First-principles data

| compound | space group | functional | volume [Å³/atom] | experiment |
|---|---|---|---|---|
| Na3LiI4 | Pm-3m | PBEsol | 31.3 | - |
| Cd₂P₂O₇ | C2/m, #12 | MACE-MPA-0+D3(BJ) (machine-learned potential) | 12.7 | Cd2P2O7 (P-1): volume 12.12 Å³/atom (292 K, diffraction) |
| Bi3SbTe6 | Pm | PET-MAD-S 1.6+D3(BJ) (machine-learned potential) | 34.5 | - |
| orthorhombic BaCl₂ | - | r2SCAN+rVV10 | 28.9 | volume 29.24 Å³/atom (diffraction) |
| Ni₂ZnGa | P4/mmm, #123 | PBEsol | 11.7 | - |
| Ti₃TaSi₄ | Pmmm, #47 | PBEsol | 14.6 | - |
| Zr4CN3 | P2/m | r2SCAN | 12.3 | - |
| Sc₃B₅As₄P₄ | Pm, #6 | PET-OMat-S (machine-learned potential) | 17.3 | - |
| Zn₄SeSTe₂ | P4̄2m, #111 | PBE+D4 | 24.8 | - |
| NbGa₃ | Fmmm, #69 | MACE-MPA-0 (machine-learned potential) | 15.8 | NbGa3 (I4/mmm): volume 15.69 Å³/atom (diffraction) |
| SnSb₂Se₂Te₂ | R3m, #160 | SevenNet-l3i5+D3(BJ) (machine-learned potential) | 28.7 | - |
| MgZnO₂ | P4̄m2, #115 | PBEsol+D3(BJ) | 11.7 | - |
| HfGeO₄ | I4₁/a, #88 | PBEsol | 10.3 | volume 10.34 Å³/atom (diffraction) |
| In₃Al₂AsP₄ | Cm, #8 | SevenNet-0 (machine-learned potential) | 24.5 | - |
| RuRh | R3̄m, #166 | PET-OMat-S (machine-learned potential) | 13.9 | - |
| PdAuSn₂ | P3̄m1, #164 | MACE-MPA-0 (machine-learned potential) | 22.1 | - |